First-principles data

- Rb2SnSi3O9 (P63/m): r²SCAN E_f -2.68 eV/atom
- BaCaFe4O7 (Cc, monoclinic): r2SCAN+U E_f -2.11 eV/atom
- Ag6PtF12 (R-3): r²SCAN E_f -1.36 eV/atom
- BaBi2F12 (P-1, triclinic): r2SCAN+rVV10 E_f -2.54 eV/atom
- Ca2ZnP2 (Cmc21, orthorhombic): r²SCAN E_f -1.16 eV/atom
- TbAsSe (Pnma): r²SCAN E_f -1.69 eV/atom
- BaPdF6 (R-3m, rhombohedral): r²SCAN E_f -2.61 eV/atom
- Z phase (CrNbN): r²SCAN E_f -0.82 eV/atom
- CaAgF4 (I4/mcm, tetragonal): r²SCAN E_f -2.80 eV/atom
- HgCr2S4 (Fd-3m, cubic): r²SCAN E_f -0.85 eV/atom
- A15 Nb3Au: r²SCAN E_f -0.13 eV/atom
- AlNbO4 (P2/c): r²SCAN E_f -3.08 eV/atom
- CsGaS2-mC16 (C2/c, monoclinic): r2SCAN+rVV10 E_f -1.26 eV/atom
- Ag3SnF7 (Cm, monoclinic): r²SCAN E_f -1.87 eV/atom
- Sb2Se3 (P21/m, monoclinic): r2SCAN+rVV10 E_f -0.25 eV/atom; vs measured: Sb2Se3 (phase not stated): formation enthalpy -133 kJ/mol (298.15 K, derived from enthalpy of mixing at 935 K, liquid mixing calorimetry)
- GaAl2C (P63/mmc, hexagonal): r²SCAN E_f -0.05 eV/atom
- Ca2NI (P63/mmc, hexagonal): r²SCAN E_f -1.38 eV/atom
- Zn3CoAl8O16 (P-4m2, tetragonal): r2SCAN+U E_f -2.94 eV/atom
- Sr2RhTaO6 (I4/m, tetragonal): r²SCAN E_f -2.75 eV/atom
- VO2(B): r2SCAN+U E_f -2.46 eV/atom; vs measured: VO2 (P21/c): formation enthalpy -172 kcal/mol (298 K)
- BaCo(CO3)2 (P-1, triclinic): r2SCAN+U E_f -2.00 eV/atom
- baddeleyite TiO2: r²SCAN E_f -3.29 eV/atom; vs measured: TiO2 (phase not stated): formation enthalpy -939.7 kJ/mol, or -3.246 eV/atom (298.15 K)
- ZnInAlO4 (Cmcm): r²SCAN E_f -2.25 eV/atom
- InAlN2 (I-42d, tetragonal): r²SCAN E_f -0.83 eV/atom
- SrRu2P2 (I4/mmm, tetragonal): r²SCAN E_f -1.04 eV/atom
- KMn(CO3)F (P-6c2, hexagonal): r2SCAN+U E_f -2.19 eV/atom
- L12 LaPb3 (Pm-3m): r²SCAN E_f -0.55 eV/atom; vs measured: formation enthalpy -0.594 eV per atom (give or take 0.022, at 300 K, by direct isoperibol calorimetry)
- Mg2GaSbN4 (Pmn21, orthorhombic): r²SCAN E_f -0.56 eV/atom
- LiLa4AuO8 (Cmmm, orthorhombic): r²SCAN E_f -2.98 eV/atom
- Zn2GeTe4 (I-42m, tetragonal): r2SCAN+rVV10 E_f -0.31 eV/atom
- Fe(H2PO4)2·2H2O (P21/c, monoclinic): r2SCAN+U+rVV10 E_f -1.62 eV/atom
- Na2Bi8Se13 (C2/m, monoclinic): r2SCAN+rVV10 E_f -0.57 eV/atom